DFT results

crystal  symmetry  system  theory  remark  result  lab value
orthorhombic sodium zirconium nitride NaZr2N3  Immm, #71  -  DFT-r2SCAN  -  density 5.57 g/cm³; energy above competing phases 32 meV/atom; cohesive energy 6.03 eV/atom  -
tetragonal Bi1 Cl1 O2 Sr1  I4mm, #107  -  DFT-HSE06  -  calculated least direct gap 3.57 eV  Bi1 Cl1 O2 Sr1 (Cmcm): band gap = 3.5 eV (powder)
tetragonal intermetallic Pt2FeAl (112)  I4/mmm, #139  slab: large  DFT-r2SCAN  -  adsorption energy of C by r2SCAN 3.23 eV; adsorption energy of O by r2SCAN -0.42 eV; adsorption energy of C less that of O by r2SCAN 3.65 eV  -
rhombohedral scandium tantalum tungsten carbide ScTaW2C4  R-3m, #166  -  DFT-r2SCAN  -  energy of formation -0.4 eV/atom  -
Li2HgCl4  Fd-3m  -  DFT-HSE06  -  strongest Raman line above 50 cm⁻¹ in HSE06 279 cm⁻¹; scattering efficiency of the strongest Raman line above 50 cm⁻¹ in HSE06 353.2 10⁻⁹ per cm and steradian; scattering efficiency of all the Raman lines above 50 cm⁻¹, longitudinal ones aside, in HSE06 768.0 10⁻⁹ per cm and steradian; share of the strongest Raman line in the spectrum's area, in HSE06 46 %; highest vibration at Γ, without the longitudinal shift, in HSE06 331 cm⁻¹  -
Si16S31  P1  -  r²SCAN+rVV10  -  energy of formation -0.7 eV/atom  -
beta-silver orthovanadate (110)  -  -  DFT-r2SCAN  -  surface energy 0.5 J/m2  -
orthorhombic intermetallic Mn2Rh3AgIn2  Pmmn, #59  -  DFT-r2SCAN  -  volume 16 Å³/atom  -
tetragonal iron cobalt boride FeCoB8 (112)  P-4m2, #115  -  DFT-r2SCAN  -  surface energy 0.9 J/m2  -
zinc silicate-III  -  -  DFT-HSE06  -  calculated band gap 4.7 eV  Zn2SiO4 (willemite, R-3): band gap = 5.4 eV
tetragonal calcium palladium oxide Ca4PdO5  I4/m, #87  -  r²SCAN+rVV10  -  volume 13 Å³/atom  -
tetragonal intermetallic LaPdGa6 (112)  P4/mmm, #123  -  DFT-r2SCAN  -  surface energy 1.0 J/m2  -
tetragonal intermetallic Na2TiTaAl4  P4/mmm, #123  -  DFT-r2SCAN  -  shear modulus 32 GPa; Young's modulus 81 GPa  -
hexagonal C1 Co2 N1  P-6m2, #187  -  DFT-PBEsol  -  net moment 0.0 μB/atom  -
orthorhombic rubidium gallium oxide RbGa3O5 (110)  Pmma, #51  -  DFT-r2SCAN  may be polar  surface energy 1.1 J/m2  -
hexagonal lead cadmium bromide Pb3CdBr8  P63mc, #186  -  HSE06+D3  -  calculated band gap 3.7 eV  -
monoclinic Ba4 Cu1 Ni1 O12 Ti2  Cm, #8  -  DFT-r2SCAN  -  volume 13 Å³/atom  -
tetragonal pentatungsten trisilicide (W5Si3)  P4/nmm, #129  Cu in dilute solid solution  DFT-r2SCAN  -  heat of solution of Cu 0.75 eV; heat of solution of Cu at saturation 0.75 eV; change of volume by one atom of Cu -0.4 Å³  -
monoclinic Sc3CH3F8  Cm, #8  -  DFT-r2SCAN  -  density 2.39 g/cm³; energy above competing phases 47 meV/atom; cohesive energy 5.33 eV/atom  -
TiNb3O6  R-3  -  DFT-r2SCAN  -  net moment 0.0 μB/atom  -
orthorhombic Ge1 Mg1 Ni1 O4  Imma, #74  -  r²SCAN+U  -  energy of formation -2.1 eV/atom  -
cubic intermetallic MnCo  Pm-3m, #221  -  r²SCAN, from the Fermi surface  -  mean plasma frequency 5.40 eV  -
cubic barium cerium osmium oxide Ba2CeOsO6  Fm-3m, #225  -  DFT-r2SCAN  -  net moment 0.0 μB/atom  -
HfN  P63/mmc  (10-12) surface  DFT-r2SCAN  -  work function 3.6 eV  HfN (Fm-3m): work function = 3.7 eV
alpha-zinc diphosphide (001)  -  -  DFT-r2SCAN  -  ionization energy 5.2 eV  -
orthorhombic Cu1 La1 Ni2 S1 Si5 Y2  Pmmn, #59  -  DFT-r2SCAN  -  bulk modulus 113 GPa  -
triclinic calcium pyroarsenate (Ca2As2O7)  P-1, #2  -  DFT-r2SCAN  -  density 3.97 g/cm³; energy above competing phases -11 meV/atom; cohesive energy 4.99 eV/atom  -
rhombohedral scandium thorium nitride ScThN2 (10-14)  R-3m, #166  -  DFT-r2SCAN  -  work function 1.9 eV  -
monoclinic Cu4 Ni8 Sc5 Sn12 Zr7  Pm, #6  -  DFT-r2SCAN  -  bulk modulus 115 GPa  -
trigonal indium titanium nitride In2Ti8N9  P-3m1, #164  no spin  DFT-r2SCAN  -  calculated band gap 0.0 eV  -
MgAl3SnN5  P21  (10-1) surface  DFT-r2SCAN  may be polar  surface energy 2.1 J/m2  -
Cs4Bi2O5  C2/m  (11-1) surface  r²SCAN+rVV10  -  surface energy 0.3 J/m2  -